Compound & Symmetry & System & measured & Theory & Remark & Calculated smallest direct gap [eV] \\
\hline
WSTe & - & nanosheet & - & DFT (PBEsol) & - & 1.693 \\
Ga4PAs3 & #156 & - & Ga4PAs3 (alloy, F-43m): band gap 1.72 eV (film, photoluminescence) & DFT (PBEsol) & - & 0.633 \\
rock-salt SnTe & Fm-3m & +2.4% uniaxial strain along [110] & unstrained SnTe (Fm-3m): band gap 0.3 eV (0 K) & mBJ & doubtful: the gap is so narrow that the bands may be crossed or inverted & 0.235 \\
Li4NCl & #166 & -1% biaxial strain in the (0001) plane & - & GLLB-SC & - & 4.230 \\
Sn4GeS3Te2 & R3m & -1% biaxial strain in the (0001) plane & - & DFT (PBE) & doubtful: the gap is so narrow that the bands may be crossed or inverted & 0.253 \\
CuSn2SbBr8 & #99 & - & - & DFT (PBE) & - & 0.473 \\
trigonal tellurium & - & -0.8% biaxial strain in the (0001) plane & unstrained Te (P3121): band gap 0.33 eV (0 K) & r2SCAN+D3(BJ) & - & 0.264 \\
TaNbS5 & Pmm2 & - & - & DFT (PBEsol) & - & 0.882 \\